Experiment gives unstrained RuS2 (Pa-3) a smallest direct gap of 1.85 eV. laurite (ruthenium disulfide) (at the lattice parameters of CuS₂) was studied in PBEsol, where its calculated minimum vertical band gap equals 0.728 eV.

When CdS (hexagonal, P63mc) at ambient pressure is measured, the band gap is 2.42 eV. Within PBE+D4, wurtzite CdS (P63mc) (at 2 GPa) is found to have a calculated minimum vertical band gap of 1.263 eV.

magnesium cyanamide (R3̄m) was studied in PBEsol, where its calculated minimum vertical band gap equals 4.497 eV.

Within PBE0@PBE, CdHgS2 (P3m1) is found to have a calculated minimum vertical band gap of 1.811 eV.

delafossite LaCuO₂ (R3̄m) was studied in HSE06, where its calculated minimum vertical band gap equals 3.982 eV.

Experiment gives unstrained CaSe (NaCl structure, Fm-3m) a smallest direct gap of 4.9 eV (2 K, at X). rock-salt calcium selenide (+2.4% (001) biaxial strain) was studied in PBEsol, where its calculated minimum vertical band gap equals 2.840 eV.

Within HSE06@PBE, ordered Ga₀.₇₅Al₀.₂₅P (P4̄m2) (at the lattice parameters of Ga₃AlAs₄) is found to have a calculated minimum vertical band gap of 1.949 eV.

Experiment gives unstrained CaMg2N2 (P-3m1) a band gap of 3.25 eV (powder, optical reflectance). Within PBEsol, calcium magnesium nitride (P3̄m1) (-0.8% (0001) biaxial strain) is found to have a calculated minimum vertical band gap of 2.221 eV.

In experiments on unstrained BeO (P63mc), the band gap is 10.6 eV. Within GW (G₀W₀@PBEsol), wurtzite beryllium oxide (-1.5% (0001) biaxial strain) is found to have a calculated minimum vertical band gap of 10.64 eV.

In the lab, LiI (Fm-3m) shows a band gap of 6.0 eV. zinc-blende lithium iodide was studied in GW (G₀W₀@PBE), where its calculated minimum vertical band gap equals 6.382 eV.

In experiments on GaAl2N3 (alloy, P63mc), the band gap is 4.87 eV (film, optical transmittance and reflectance). Within rSCAN, GaAl2N3 (P3m1) (-1% biaxial strain in the (0001) plane) is found to have a calculated minimum vertical band gap of 3.627 eV.

ordered Ga₀.₅Al₀.₅N (R3m) (+0.8% (0001) biaxial strain) was studied in rev-vdW-DF2, where its calculated minimum vertical band gap equals 2.558 eV.

As measured, unstrained Mg2Si (Fm-3m) has a smallest direct gap of 2.17 eV. magnesium silicide (Fm3̄m) (-0.8% (001) biaxial strain) was studied in HSE06, where its calculated minimum vertical band gap equals 2.692 eV.

antifluorite sodium selenide (Fm3̄m) (+3% (001) biaxial strain, out-of-plane dimension fixed) was studied in GW (G₀W₀@PBE), where its calculated minimum vertical band gap equals 3.442 eV.

InAl₂N₃ (P3m1) (-3% (0001) biaxial strain) was studied in HSE06, where its calculated minimum vertical band gap equals 2.163 eV.

CaZn₂P₂ (P3̄m1) (uniaxial [0001] strain of -3%) was studied in HSE06@PBE, where its calculated minimum vertical band gap equals 1.579 eV.

In the lab, BN (hexagonal (layered), P63/mmc) shows a smallest direct gap of 6.42 eV (film, 300 K, photocurrent excitation spectroscopy). Within HSE06@PBE, w-boron nitride (P6₃mc) is found to have a calculated minimum vertical band gap of 9.993 eV.

As measured, AlN (F-43m) has a smallest direct gap of 5.93 eV (film, spectroscopic ellipsometry). cubic aluminum nitride (F4̄3m) was studied in PBE, where its calculated minimum vertical band gap equals 4.159 eV.

Experiment gives ZnO (P63mc) a band gap of 3.37 eV (powder, 10 K, photoluminescence). Within rSCAN, wurtzite ZnO (P63mc) is found to have a calculated minimum vertical band gap of 1.240 eV.

CaC2-type barium peroxide (external pressure of 7.5 GPa) was studied in PBEsol, where its calculated minimum vertical band gap equals 2.060 eV.

As measured, unstrained CdTe (F-43m) has a band gap of 1.45 eV (bulk). Within PBEsol, zinc-blende cadmium telluride (+0.75% (111) biaxial strain) is found to have a calculated minimum vertical band gap of 0.604 eV.

Measurements on MgTe (F-43m) find a band gap of 3.67 eV (2 K). MgTe (Fm-3m) was studied in PBE+D3, where its calculated minimum vertical band gap equals 2.185 eV.

Within LDA (VWN), BeZnS2 (P-4m2) is found to have a calculated minimum vertical band gap of 3.013 eV.

Within PBE, cubic perovskite rubidium zinc fluoride is found to have a calculated minimum vertical band gap of 4.899 eV.

marcasite-type osmium diphosphide was studied in GW (G₀W₀@PBEsol), where its calculated minimum vertical band gap equals 1.143 eV.

AlBN₂ (Cm) (-1% (001) biaxial strain) was studied in LDA, where its calculated minimum vertical band gap equals 3.407 eV.

GaAl2P3 (I-4m2) was studied in GW (G₀W₀@PBE) (remark: doubtful: the k-mesh, or the interpolation on it, may be too coarse), where its calculated minimum vertical band gap equals 2.595 eV.

Experiment gives CdTiO3 (R-3) a band gap of 3.98 eV (film, 125.07 nm, UV-Vis transmission). ilmenite CdTiO3 (R-3) was studied in HSEsol, where its calculated minimum vertical band gap equals 4.710 eV.

As measured, BP (F-43m) has a smallest direct gap of 4.25 eV (film, photo- and electroreflectance). wurtzite boron phosphide (external pressure of 6 GPa) was studied in LDA, where its calculated minimum vertical band gap equals 2.742 eV.

In the lab, unstrained InP (F-43m) shows a band gap of 1.42 eV. Within HSE06@PBE, zinc-blende indium phosphide (+2% (111) biaxial strain) is found to have a calculated minimum vertical band gap of 1.000 eV.

Experimentally, SiC (3C, F-43m) has a smallest direct gap of 6.0 eV (298 K). silicon carbide (P3m1) was studied in HSE06, where its calculated minimum vertical band gap equals 3.349 eV.

When LiZnN (F-43m) is measured, the band gap is 1.98 eV (photoacoustic spectroscopy). LiZnN (F-43m) was studied in HSE03, where its calculated minimum vertical band gap equals 1.764 eV.